Crystal	Symmetry	System	Functional	Remark	Result	experiment
SiCO4	C2221	-	DFT-PBEsol	-	mean interatomic distance between carbon and its 4 nearest neighbouring atoms 1.386 Å	-
LiNbO3-type ZnSnO3	R3c	+2% biaxial strain in the (11-20) plane	rigid-ion Morse (force field)	-	V/N 11.3 Å^3/atom	-
TaNbCo6Al4	I4/mmm	-2.25% biaxial strain in the (001) plane	DFT-PBEsol	-	density of states within about 0.4 eV of the Fermi energy 0.540 states/eV per atom; strain energy per atom 14.45 meV atom⁻¹; average in-plane normal stress (+ tensile, − compressive) -8.736 GPa	-
trigonal C2 Ge2 Ti1 V3	P3m1	-	vdW-DF2	doubtful	density of states within about 0.2 eV of the Fermi energy 0.706 states/eV per atom	-
orthorhombic La1 Lu1 Se3	Pnma	-	DFT-HSE06	-	volumetric mass density 6.629 g/cm³; mean nearest-neighbour (NN) spacing 2.812 Å; a 7.676 Å; b 10.32 Å; cell parameter along the c axis 6.968 Å; mean radius of the first coordination shell around the selenium site 2.875 Å	-
orthorhombic Ru2 Y2 Zn1	Immm	shear strain of +2.4% between the [010] and [100] directions	r2SCAN-L	-	density of states within about 0.2 eV of the Fermi energy 0.856 states/eV per atom	-
trigonal Br6 Na2 Th1	P-31m	-	MACE-MPA-0+D3(BJ) (machine-learned potential)	-	formation enthalpy -1.96 eV per atom	-
Mg2ZnO3	I4/mmm	+1.2% uniaxial strain along [110]	AM05	-	V/N 9.7 Å^3/atom	-
alpha-Bi2SeO5	Aem2	+4.5% biaxial strain in the (001) plane	HSE06+D3(BJ)	-	computed E_g^dir 4.392 eV	-
ilmenite-type NaMnCl3	-	-1.5% equibiaxial strain in (11-20)	DFT-r2SCAN	without LO-TO splitting	ω_max(Γ) 251 cm-1	-
orthorhombic Ra2 S3 Sr1	Immm	-	PET-MAD-S 1.6 (machine-learned potential)	-	formation enthalpy -2.32 eV per atom	-
γ-InSe	R3m	+2.4% biaxial strain in the (0001) plane, other dimensions held	PET-OMat-S+D3(BJ) (machine-learned potential)	-	lowest optical phonon frequency at Γ (imaginary shown as negative) 40.31 cm-1	-
cubic Hf1 In3 N4	Pm-3m	(110)-plane biaxial strain: +1.6%, cell clamped out of plane	rVV10	-	density of states within about 0.2 eV of the Fermi energy 0.280 states/eV per atom; strain energy per atom 6.904 meV atom⁻¹; average in-plane normal stress (+ tensile, − compressive) 5.351 GPa	-
BiO2	C2/c	-	DFT-HSE06	doubtful: this method may have relaxed the cell to another structure than the given one	computed E_g^dir 2.682 eV	band gap 2.0 eV (powder)
rhombohedral Cr1 Ge1 S2	R-3m	-	DFT-PBEsol	not the ground state	C12 45.55 GPa; C13 48.53 GPa; C33 162.8 GPa; C44 11.65 GPa; largest local magnetic moment (spin contribution) 2.496 μB; ν (Hill average) 0.367	-
hexagonal As1 Be2 Na2 P1	P-6m2	-	DFT-r2SCAN	-	V/N 17.8 Å^3/atom	-